When Cr3Si (Pm-3n) is measured, the volume is 11.81 Å³/atom (diffraction). MACE-MPA-0 (machine-learned potential) gives A15 trichromium silicide a volume of 11 Å³ per atom.
PW91 predicts that the (0001) surface of TaNb2Ru9 (P-3m1) (6.7 Å film) (remark: doubtful: it includes the strain energy of another functional's geometry) has a surface energy of 2.4 J/m².
LAK gives the point defect Pb_{Li} (site 1 of 2) in Li2 Nb1 O6 Ta1 (R3, no. 146) (site fraction 1/8) (remark: doubtful: it includes the strain energy of another functional's geometry) a substitution energy of 4.8 eV.
rVV10 gives the point defect Bi_{Sn} in Ge1 Sn1 Te2 (Pmn21, no. 31) (12.5% Bi substitution) a density of states within about 0.4 eV of the Fermi level of 0.140 states/eV per atom.
DFT (LDA) gives the neutral point defect Sb_{Ge} in Bi2 Ge1 Sb2 Te7 (P3m1, no. 156) (48-atom supercell, referenced to the pure elements) (remark: doubtful: it includes the strain energy of another functional's geometry) a defect formation energy of 0.2 eV.
DFT (LDA) predicts that a (100) slab of TiSiO4 (titanium orthosilicate) (Cmmm, no. 65) (slab thickness = 6.3 Å) has an electron affinity of 4.9 eV.
When bulk Co (P63/mmc) is measured, the band gap is 0 eV (a metal, no gap). DFT-PBEsol gives a (10-10) slab of alpha-cobalt metal (slab thickness = 13.0 Å) a calculated band gap of 0.0 eV.
DFT-PBEsol predicts that the neutral point defect Ge_{Si} in Ge2 Si1 Sn1 (Pmn21, no. 31) (32-atom supercell, referenced to the pure elements) has a defect formation energy of -0.1 eV.
DFT-PBEsol predicts that Al4 As2 P1 Sb1 (P-42m, no. 111) has a volume of 24 Å³ per atom.
r²SCAN+rVV10 gives a neutral S interstitial in NbWSSe3 (P3m1) (24-atom cell, from the pure elements) (remark: doubtful: it includes the strain energy of another functional's geometry) a defect formation energy of 2.4 eV.
DFT-PBE predicts that the (10-10) surface of Hf2TiCN2 (P-3m1) (8.3 Å film) has a mean distance to the nearest neighbour of 2.079 Å, a distance between the film's outermost nuclei of 7.029 Å and a shortest distance between two atoms of 1.923 Å.
DFT-PBE predicts that La3LuO4Cl4 (I4mm) has a volume of 19 Å³ per atom.
MACE-MPA-0 (machine-learned potential) gives Al2 In1 O6 Sc1 (P21/c, no. 14) a volume of 11 Å³ per atom.
RPBE gives a two-dimensional crystal of ZrSe2 (zirconium(IV) selenide) an ionization potential of 5.4 eV.
DFT-PBE gives the neutral point defect S_{Ga} (site 1 of 2) in Ga3 S4 Sb1 (I4/mmm, no. 139) (32-atom supercell, referenced to the pure elements) a defect formation energy of 1.2 eV.
DFT-PBE gives a (001) slab of rock-salt yttrium(III) nitride (Fm-3m, no. 225) (slab thickness = 9.8 Å) a surface energy of 1.0 J/m².